{"compound": "ordered GeBi2Se1.5Te2.5", "space_group": "R3m, no. 160", "method": "r2SCAN+rVV10", "electronic DOS in a window of about ±0.4 eV centered on the Fermi energy [states/eV per atom]": 0.320}
{"compound": "Mn1 Mo1 N1", "space_group": "C2/c, no. 15", "method": "DFT (PBE)", "electronic DOS in a window of about ±0.4 eV centered on the Fermi energy [states/eV per atom]": 0.840, "spin polarization near the Fermi level [%]": -3.17, "highest spin magnetic moment among all atomic sites [μ_B]": 1.070, "energy relative to the I-4m2 ordering [meV/atom]": 11.59}
{"compound": "Nb1 O8 Ti3", "space_group": "P2/m, no. 10", "method": "r2SCAN meta-GGA", "remark": "doubtful", "electronic DOS in a window of about ±0.4 eV centered on the Fermi energy [states/eV per atom]": 0.314}
{"compound": "ordered Ga2.5Al2.5C3As", "space_group": "P3m1, no. 156", "method": "DFT (PBEsol)", "electronic DOS in a window of about ±0.4 eV centered on the Fermi energy [states/eV per atom]": 0.113}
{"compound": "SrRuO3", "space_group": "P4/mmm", "method": "r2SCAN meta-GGA", "electronic DOS in a window of about ±0.4 eV centered on the Fermi energy [states/eV per atom]": 0.414, "highest spin magnetic moment among all atomic sites [μ_B]": 1.349, "experiment": "SrRuO3 (Pnma): ordered moment 1.4 μB (for Ru, at a low temperature, by neutron diffraction, on a powder)"}
{"compound": "O9 Re1 W2", "space_group": "Cmmm, no. 65", "system": "uniaxial strain ∥ [100]: +1.5%, transverse dimensions constant", "method": "DFT-LDA", "remark": "doubtful", "electronic DOS in a window of about ±0.4 eV centered on the Fermi energy [states/eV per atom]": 0.142}
{"compound": "TiSiTaC3", "space_group": "C222", "method": "PW91", "remark": "doubtful", "electronic DOS in a window of about ±0.4 eV centered on the Fermi energy [states/eV per atom]": 0.465}
{"compound": "AuCu5Sn6", "space_group": "C2/m", "method": "DFT (PBE)", "electronic DOS in a window of about ±0.4 eV centered on the Fermi energy [states/eV per atom]": 0.385}
{"compound": "Al8 Cu4 Lu1", "space_group": "I4/mmm, no. 139", "method": "DFT-LDA", "electronic DOS in a window of about ±0.4 eV centered on the Fermi energy [states/eV per atom]": 0.267}
{"compound": "Re2WTiTe8", "space_group": "Pm", "method": "PBE+D3(BJ)", "electronic DOS in a window of about ±0.4 eV centered on the Fermi energy [states/eV per atom]": 0.447}
{"compound": "VSbO3", "space_group": "P4mm", "method": "DFT-LDA", "remark": "not the ground state", "electronic DOS in a window of about ±0.4 eV centered on the Fermi energy [states/eV per atom]": 0.587, "highest spin magnetic moment among all atomic sites [μ_B]": 1.158}
{"compound": "Co1 Ru1 Sn2", "space_group": "P6/mmm, no. 191", "method": "r2SCAN meta-GGA", "electronic DOS in a window of about ±0.4 eV centered on the Fermi energy [states/eV per atom]": 0.736, "spin polarization near the Fermi level [%]": -40.46, "highest spin magnetic moment among all atomic sites [μ_B]": 1.116}
{"compound": "Nb1 S1 Se1", "space_group": "P-6m2, no. 187", "system": "+1.5% (0001) biaxial strain", "method": "GFN1-xTB (tight binding)", "electronic DOS in a window of about ±0.4 eV centered on the Fermi energy [states/eV per atom]": 1.059, "strain-induced change in total energy [meV/atom]": 3.087, "direction-averaged in-plane stress σip (positive for tension) [GPa]": 1.631}
{"compound": "C2 Si1 Ta1", "space_group": "Pm, no. 6", "system": "uniaxially strained by -2.25% along [001]", "method": "revPBE", "electronic DOS in a window of about ±0.4 eV centered on the Fermi energy [states/eV per atom]": 0.336}
{"compound": "Al2 La3 O9 Ti1", "space_group": "P4/mmm, no. 123", "system": "uniaxially strained by -2% along [110]", "method": "DFT (PBE)", "electronic DOS in a window of about ±0.4 eV centered on the Fermi energy [states/eV per atom]": 0.191, "spin polarization near the Fermi level [%]": 27.11, "highest spin magnetic moment among all atomic sites [μ_B]": 0.505, "strain-induced change in total energy [meV/atom]": 4.103, "uniaxial stress (tension positive) [GPa]": -5.618}
{"compound": "Ge2 Nb1 O8 Zr1", "space_group": "P-4m2, no. 115", "system": "at 1.5 GPa", "method": "DFT (PBE)", "remark": "doubtful", "electronic DOS in a window of about ±0.4 eV centered on the Fermi energy [states/eV per atom]": 0.174}